How well do first-principles methods describe KHSiO3 (Cmce)?

Volume
- calculated, r2SCAN: 12.98 Å³/atom
- calculated, r²SCAN+rVV10: 12.73 Å³/atom
- expt.: 13.10 Å³/atom (diffraction)